r2SCAN meta-GGA predicts that Zn3V2O8 (space group R-3m) has a volume of 11 Å³ per atom.
DFT (PBEsol) predicts that Pb2CdSnSe2S2 (space group Pm) (+1.6% equibiaxial strain in (100)) has a volume of 25 Å³ per atom.
r2SCAN meta-GGA predicts that perovskite Ti3AlN (+3% equibiaxial strain in (111)) has a volume of 14 Å³ per atom.
r2SCAN meta-GGA gives Au2Ag3 (space group R-3m) a volume of 17 Å³ per atom.
BEEF-vdW predicts that ScTiZr6 (space group P-6m2) has a volume of 23 Å³ per atom.
r2SCAN meta-GGA gives BaBiO3 (space group Pm-3m) (at 6 GPa) a volume of 16 Å³ per atom. As measured, BaBiO3 (C2/m) at ambient pressure has a volume of 16.42 Å³/atom (diffraction).
PET-OMat-S (machine-learned potential) predicts that Ni2Al3 (space group I4/mmm) has a volume of 13 Å³ per atom.
r2SCAN meta-GGA predicts that Hf2C (space group P-3m1) has a volume of 16 Å³ per atom.
r2SCAN+D3(BJ) predicts that Hf2N2BrI (space group Pmm2) has a volume of 22 Å³ per atom.
r2SCAN+rVV10 gives NbCoSe2 (space group P-4m2) (+1.2% equibiaxial strain in (001)) a volume of 22 Å³ per atom.
DFT-LDA gives U2Mn3Si (space group P6_3/mmc) (remark: doubtful) a volume of 14 Å³ per atom.
MACE-MPA-0 (machine-learned potential) gives Ga2B3NP4 (space group R3m) (remark: doubtful: it relaxed to a cell whose proportions differ from the given one's by over 8%) a volume of 13 Å³ per atom.